According to PET-OMat-S+D3(BJ) (machine-learned potential), a sheet of GaS (remark: without LO-TO splitting) has an ω_max(Γ) of 355 cm⁻¹.
At the GGA-PBE level, tetragonal Hg4SSeTe2 (space group P4/mmm, no. 123) (remark: doubtful) shows a formation energy per atom of 0.03 eV/atom.
At the RPBE level, cubic titanium (Ti) (space group Fm-3m, no. 225) shows a c44 of 58.67 GPa, a Poisson's ratio (Voigt–Reuss–Hill average) of 0.336, an aggregate compressional wave velocity V_P of 5.832 km s⁻¹, a S-wave velocity of the polycrystalline material of 2.898 km s⁻¹ and an elastic Debye temperature θ_D of 370.0 K. In the lab, Ti (P63/mmc) shows a Poisson's ratio of 0.32 (polycrystal, 295 K), a longitudinal speed of sound of 6260 m/s, or 6.26 km/s (293 K), a transverse speed of sound of 3.12 km/s (at room temperature) and a Debye temperature of 420 K (low-temperature value).
According to GGA-PBEsol, hexagonal YMn3Hf3Ge6 (space group P6mm, no. 183) has a magnetic moment of 0.42 μ_B/atom.
According to r²SCAN, Tl (space group P63/mmc) (+1% biaxial strain in the (0001) plane, other dimensions held) has a density of states within about 0.2 eV of the Fermi energy of 0.419 states/eV per atom, a mean Fermi velocity ⟨v_F⟩ of 11.06 10⁵ m/s, an elastic strain energy of 1.061 meV/atom and an avg. in-plane stress (+ = tension) of 0.642 GPa.
According to GLLB-SC, triclinic Ge2HfSiN4O2 (space group P1, no. 1) (uniaxial strain ε = +2% along [010]) has an electron effective mass of 0.43 m_e.
At the PBE+D3(BJ) level, trigonal Al3B3N4As2 (space group P3m1, no. 156) (remark: doubtful: the cell may not be fully relaxed) shows a volume per atom of 16.4 Å³ per atom.
At the GGA-PBE level, hexagonal HfWN2 (space group P-6m2, no. 187) shows a unit cell dimension a of 2.947 Å, a cell length c of 5.908 Å, a density of 14.58 g/cm3 and an average distance from each atom to its closest neighbor of 2.211 Å.
At the GGA-PBE level, wurtzite cadmium selenide (space group P6_3mc, no. 186) (uniaxial strain ε = +1.5% along [11-20]) shows a volume per atom of 30.2 Å³ per atom. When unstrained CdSe (P63mc) is measured, the volume is 28.05 Å³/atom (diffraction).
At the PBE+D3(BJ) level, hexagonal NbWSe4 (space group P-6m2, no. 187) (biaxially strained by -3.6% in the (0001) plane) shows a volume per atom of 19.3 Å³ per atom.
According to GGA-PBEsol, a two-dimensional (2D) nanosheet of Pb2SSe (uniaxial ΔL/L_0 = +1% along the in-plane direction orthogonal to a shortest lattice vector) (remark: doubtful) has an elastic strain energy of 0.517 meV/atom and a uniaxial stress (tension positive) of 0.324 N/m.
According to MACE-MPA-0 (machine-learned potential), trigonal In6P2NAs3 (space group P31m, no. 157) has a volume per atom of 25.7 Å³ per atom.
According to SevenNet-0 (machine-learned potential), tetragonal Sn2ScNbO6 (space group P4/mmm, no. 123) has a volume per atom of 13.8 Å³ per atom.
At the SevenNet-0 (machine-learned potential) level, W3MoO12 (space group Pmm2) (+1.5% uniaxial strain along [010]) shows an elastic strain energy of 1.861 meV/atom and a uniaxial stress (+ tensile, − compressive) of 2.772 GPa.
According to LDA, orthorhombic GeSi2O6 (space group C222, no. 21) (P = 3 GPa) has a calculated bandgap of 5.37 eV.
According to r²SCAN, Hf5Ga3 (space group P63/mcm) (+1.2% biaxial strain in the (0001) plane) has a density of states within about 0.4 eV of the Fermi energy of 0.649 states/eV per atom, an elastic strain energy of 5.213 meV/atom and an avg. in-plane stress (+ = tension) of 3.505 GPa.
According to GGA-PBEsol, hexagonal WMoN2 (space group P-6m2, no. 187) (P-6m2-ordered, unlike-pair fraction 12%) has a unit cell dimension a of 2.835 Å, a cell length c of 11.37 Å, a density of 12.91 g/cm3 and an average distance from each atom to its closest neighbor of 2.159 Å.
At the rev-vdW-DF2 level, tetragonal Sb2RuCoO6 (space group P4mm, no. 99) shows a formation energy per atom of -1.02 eV/atom.
At the HSE06@PBE level, cubic lanthanum indate (LaInO3) (space group Pm-3m, no. 221) shows a calculated minimum direct band gap of 5.047 eV.
According to MACE-MPA-0+D3(BJ) (machine-learned potential), orthorhombic HfZrGe2O8 (space group Cmm2, no. 35) has a compression modulus of 193 GPa.
At the GGA-PBEsol level, monoclinic Ga6P4SbAs (space group Cm, no. 8) shows a volume per atom of 21.7 Å³ per atom.
According to MACE-MPA-0 (machine-learned potential), orthorhombic AgCuIn2 (space group Pmm2, no. 25) has a formation energy per atom of 0.10 eV/atom.
At the r²SCAN level, orthorhombic MgFe5O8 (space group Imm2, no. 44) shows a magnetic moment of 0.31 μ_B/atom.
At the PET-OMat-S (machine-learned potential) level, orthorhombic TiVCo2Si2 (space group Pmc2_1, no. 26) (uniaxial strain ε = +1.2% along [001]) shows a volume per atom of 12.6 Å³ per atom.
At the LDA level, NbRu2Al (space group P4/mmm) (+4.5% shear strain between [110] and [001]) shows a density of states within about 0.2 eV of the Fermi energy of 0.320 states/eV per atom, a mean Fermi velocity ⟨v_F⟩ of 4.384 10⁵ m/s, an elastic strain energy of 9.787 meV/atom and a shear stress of 4.926 GPa.
At the PBE+D3(BJ) level, monoclinic TiPtSe4 (space group P2/m, no. 10) shows a formation energy per atom of -0.66 eV/atom.
At the vdW-DF-cx level, trigonal GeSc4Te7 (space group P-3m1, no. 164) shows a volume per atom of 29.1 Å³ per atom.
According to PET-OMAD-S+D3(BJ) (machine-learned potential), Hf3Si3N8 (space group P-6) has a volume per atom of 13.1 Å³ per atom.
At the GGA-PBEsol level, rhombohedral MgCdSn2O6 (space group R3, no. 146) (biaxially strained by -1% in the (0001) plane) shows a reciprocal of the direction-averaged inverse hole effective mass of 2.010 m_e, an elastic strain energy of 2.756 meV/atom and an avg. in-plane stress (+ = tension) of -3.430 GPa.
At the GGA-PBEsol level, rhombohedral Sc2GaAlSe6 (space group R3, no. 146) shows a formation energy per atom of -1.14 eV/atom.
At the GGA-PBEsol level, orthorhombic TiVSi2 (space group Pmmm, no. 47) shows a density of states within about 0.2 eV of the Fermi energy of 0.703 states/eV per atom and a mean Fermi velocity ⟨v_F⟩ of 3.659 10⁵ m/s.
According to r2SCAN+rVV10, tetragonal Sn4ZnS5 (space group I4/mmm, no. 139) (P = 1.5 GPa) has a volume per atom of 23.1 Å³ per atom.